Ca3Rh2Zn9 (space group Immm, #71)
functional: DFT-r2SCAN
compression modulus: 70 GPa

Sr6Bi3O (space group Cmc21, #36)
functional: r²SCAN+rVV10
compression modulus: 27 GPa

C12H26Cl2N2O2 (space group P-1, #2)
functional: r²SCAN+rVV10
compression modulus: 16 GPa

CaAg10Al2 (space group Fmmm)
functional: DFT-r2SCAN
compression modulus: 90 GPa

Ho2Ti2O7 (space group Fd-3m, #227)
functional: DFT-r2SCAN
compression modulus: 210 GPa
experiment: bulk modulus 213 GPa (high-pressure X-ray diffraction)

Pd8GeAs2 (space group C2/m, #12)
functional: DFT-r2SCAN
compression modulus: 158 GPa

Zr3Ir2CuZnAl2 (space group Amm2, #38)
functional: DFT-r2SCAN
compression modulus: 158 GPa

Hf3Ru3GeSi2 (space group P-62m, #189)
functional: DFT-r2SCAN
compression modulus: 210 GPa

Nb5CrMn4 (space group P4/mmm, #123)
functional: DFT-r2SCAN
compression modulus: 218 GPa

RuPd2Pt2 (space group R-3m, #166)
functional: DFT-r2SCAN
compression modulus: 241 GPa

CaAl2SiN4 (space group Pmn21, #31)
functional: DFT-r2SCAN
compression modulus: 179 GPa

Ba6Al5N (space group R-3c, #167)
functional: DFT-r2SCAN
compression modulus: 28 GPa

BaZr(BO3)2 (space group R-3c)
functional: DFT-r2SCAN
compression modulus: 98 GPa

Gd2H4S (space group R-3m, #166)
functional: DFT-r2SCAN
compression modulus: 88 GPa

TiAsTe4 (space group C2/m)
functional: r²SCAN+rVV10
compression modulus: 36 GPa

BaAg6Al4 (space group P-6m2, #187)
functional: DFT-r2SCAN
compression modulus: 76 GPa